Computed values

1. As3 Y4 (R-3m), under 4 GPa: AM05 average DOS within approximately ±0.2 eV of the Fermi level 0.365 states/eV per atom
2. Ba2SrAl2SnO9 (P-3m1), +2.25% biaxial strain in the (0001) plane, other dimensions held: TM calculated band gap 0.00 eV
3. Ag1 Cl4 Co1 Tl1 (I-4), ↑↑↓: HSE06 calculated band gap 3.83 eV
4. La2FeGaC (P4/mmm): PBEsol E_f -0.27 eV per atom
5. Ni3 Pd2 Pt1 (R-3m): MACE-MPA-0 (machine-learned potential) elastic stiffness constant C44 61.04 GPa, Poisson's ratio (Voigt–Reuss–Hill average) 0.340, polycrystalline longitudinal elastic wave velocity vl 4.788 km s⁻¹, transverse elastic wave velocity in the polycrystal 2.356 km s⁻¹, Debye temperature from elastic constants 331.7 K
6. Cd2 O4 Si1 (I4/mmm): MACE-MPA-0 (machine-learned potential) E_f -1.71 eV per atom
7. HfMo3N2 (P4mm): PBEsol frequency of the lowest Γ-point optical mode (negative values denote imaginary frequencies) 116.2 1/cm
8. Fe1 Ge1 Sc1 (I4/mmm), FM state: PBEsol average DOS within approximately ±0.4 eV of the Fermi level 0.620 states/eV per atom, spin polarization near EF -15.07 %, largest single-site spin moment (m_max) 0.321 μ_B; vs expt.: Fe1 Ge1 Sc1 (hexagonal Fe2P-type, P-62m): ordered moment 0.53 μB (single crystal, for Fe, 4 K, single-crystal neutron diffraction)
9. Fe2 Ni2 Pd3 Pt1 (Pmmm): PBEsol+DMFT largest persistent d-electron local moment in the paramagnet 2.877 μ_B, maximum equal-time d-shell moment 3.010 μ_B
10. Hg1 In1 La1 S3 (Cmcm): HSE06 calculated band gap 1.27 eV
11. C3 F1 N1 (P2_1/m), under 3 GPa: HSE06+D3 conduction-band effective mass 1.22 m_e
12. ordered AlTe0.5S0.5 (P4/mmm): r2SCAN cell volume per atom 21.5 Å³/atom
13. Ga2 La3 Ni4 (C2/m), +0.8% biaxial strain parallel to (100): MACE-MPA-0 (machine-learned potential) ΔE vs. the undeformed cell 0.761 meV per atom, average in-plane normal stress (+ tensile, − compressive) 0.774 GPa
14. Cu4 Nb2 Ti3 (P-3m1): r2SCAN incompressibility 152 GPa
15. Cu1 F1 S1 Sr1 (P4/nmm): r2SCAN onset of the high-absorption region (α ≥ 10/μm) 3.234 eV, R at 589 nm 18.58 %, n(589 nm) 2.515, Im(ñ) at 589 nm 0.032, n(193 nm) 2.018, Im(ñ) at 193 nm 0.717
16. Co5RhPt2 (P3m1): PBEsol E_f 0.05 eV per atom
17. Ir1 S4 Tl4 (C2/m): HSE06 E_f -0.22 eV per atom
18. Co5Al6 (Immm): LDA average DOS within approximately ±0.4 eV of the Fermi level 0.474 states/eV per atom
19. As1 Fe3 (Pm-3n): SOGGA incompressibility 201 GPa
20. Co2 Ni1 Pt1 (Amm2): PBEsol cell volume per atom 11.7 Å³/atom
21. FeIr4In3 (P4/mmm), +2.4% biaxial strain in the (001) plane: MACE-MPA-0 (machine-learned potential) ΔE vs. the undeformed cell 1.943 meV per atom, average in-plane normal stress (+ tensile, − compressive) 0.553 GPa
22. Ga5 Pd1 Ru4 (P4/mmm): r2SCAN+SOC cell volume per atom 13.7 Å³/atom
23. Au1 Cu1 In1 Ni1 (F-43m): optB88-vdW average DOS within approximately ±0.4 eV of the Fermi level 0.434 states/eV per atom
24. Bi1 O2 (C2/c), +2% biaxial strain parallel to (001): PBEsol orientationally averaged effective hole mass (harmonic average) 1.766 m_e, ΔE vs. the undeformed cell 5.144 meV per atom, average in-plane normal stress (+ tensile, − compressive) 3.054 GPa